1. Cs2LiLuCl6 [Fm-3m]: r2SCAN+rVV10 static permittivity 8.4
2. AlNi₄La [P6̄m2]: r2SCAN energy of formation -0.37 eV per atom [measured: AlNi4La (alloy, P6/mmm): formation enthalpy -283.2 kJ/mol (298.15 K, solution calorimetry in HCl)]
3. Li6AuZn [Pm-3]: r2SCAN density 3.94 g/cm³, energy above competing phases 47 meV/atom, cohesive energy 2.00 eV/atom, states at Fermi level 0.34 per eV per atom
4. Pt₂SeCl₂ [I4̄m2]: r2SCAN net moment 0.00 μB per atom
5. IrAlO₄ [Cmmm]: r2SCAN net moment 0.00 μB per atom
6. BeSc₃N [Pm3̄m]: r2SCAN+rVV10 net moment 0.00 μB per atom
7. BiTlPdBa [Cmcm]: PBEsol with the coupling to phonons Sommerfeld coefficient γ 8.82 mJ/(mol K²)
8. SnHgKF₆ [P1]: r2SCAN electronic permittivity 2.29, lowest optical vibration at Γ 32 cm⁻¹, highest vibration at Γ, with the longitudinal shift 636 cm⁻¹
9. Bi₃SrBa₃K [P6₃22]: r2SCAN+rVV10 volume 42.8 Å³ per atom
10. In₃LuSr₂O₈ [Pmn2₁]: r2SCAN hole mass in the heaviest direction 13.59 mₑ, holes' distance to the next band at their edge 0.04 eV, electrons' least distance to the next band, among the states near their edge 1.18 eV, holes' least distance to the next band, among the states near their edge 0.00 eV, distance from the electrons' edge to the other spin's 0.00 eV, distance from the holes' edge to the other spin's 0.00 eV
11. NH₄CuMoS₄ [I4̄]: HSE06 theoretical band gap 1.98 eV
12. Ba2Ge [I4/mcm]: r2SCAN volume 42.5 Å³ per atom [measured: Ba2Ge (Pnma): volume 38.42 Å³/atom (diffraction)]
13. TlRbO [C2/m]: DD-r2SCANH with spin-orbit coupling excess of the least direct gap over the band gap by DD-r2SCANH 0.64 eV
14. MnZrSi [Pnma]: PBE energy of formation -0.70 eV per atom
15. Mg4As2S [Fd-3m]: r2SCAN+rVV10 hole mass in the heaviest direction 0.85 mₑ, holes' distance to the next band at their edge 0.00 eV, electrons' least distance to the next band, among the states near their edge 2.13 eV, holes' least distance to the next band, among the states near their edge 0.00 eV, mean mass of the heavier carrier 0.85 mₑ
16. Re4Pt3 [P4/mmm]: r2SCAN net moment 0.00 μB per atom
17. CoThGe₃ [I4mm]: PBEsol volume 17.8 Å³ per atom
18. ZnCs₂Sb₄ [I4̄2d]: PBE volume 39.2 Å³ per atom
19. AgK₂As [Cmcm]: r2SCAN+rVV10 with independent particles and r2SCAN+rVV10's gap, where absorption reaches 1 per μm (remark: by direct transitions alone, 0.36 eV above the indirect gap) photon energy at which absorption reaches 1 per μm 1.83 eV
20. Bi₄PdSrNa₂ [P4/nmm]: r2SCAN+rVV10 net moment 0.00 μB per atom
21. PaRbCl₆ [R3̄]: r2SCAN+rVV10 volume 29.5 Å³ per atom
22. Ta₂Ba₃S₈ [P2/m]: HSE06 theoretical band gap 1.36 eV
23. PbSi₂O₆ [C2]: r2SCAN, of the electrons alone, at long wavelengths refractive index 1.779, birefringence 0.091
24. Mn₂ThBa₂Sb₄ [C2/m]: r2SCAN net moment 0.00 μB per atom
25. BeNi₂Co₂B₄ [Immm]: r2SCAN shear modulus 123.6 GPa, Young's modulus 309 GPa
26. BiPbPd₃Dy₂ [R3m]: a learned potential, quasi-harmonic to first order, on a structure that the potential relaxed and DFT didn't mean linear thermal expansion at 300 K by a learned potential 13.5 10⁻⁶/K, mean linear thermal expansion from 300 to 1000 K by a learned potential 13.7 10⁻⁶/K, mean Grüneisen parameter at 300 K by a learned potential 2.07, thermal pressure coefficient at 300 K by a learned potential 3.88 MPa/K, thermal expansion along a at 300 K by a learned potential 17.1 10⁻⁶/K, thermal expansion along b at 300 K by a learned potential 17.1 10⁻⁶/K
27. SnPd₅P [P4/mmm]: r2SCAN density 10.37 g/cm³, energy above competing phases -34 meV/atom, cohesive energy 4.43 eV/atom, states at Fermi level 0.44 per eV per atom
28. CuI [C2/m]: HSE06+D3 energy of formation -0.23 eV per atom [measured: CuI (zincblende, F-43m): formation enthalpy -68 kJ/mol]
29. Zn₂P₂Se₆ [C2/m]: r2SCAN+rVV10 mean hole mass within the layers 0.43 mₑ
30. VKBr₆ [R3̄]: r2SCAN+rVV10 static permittivity 29.6
31. SrGeS₂ [P2₁/m], temperature: 300: Boltzmann equation in PET-MAD (on a structure that the potential relaxed and DFT didn't) free path beyond which half of the heat is carried at 300 K by the Boltzmann equation in a learned potential 26.8 nm
32. Cs2TiW3O12 [Cm]: HSE06 energy of formation -2.38 eV per atom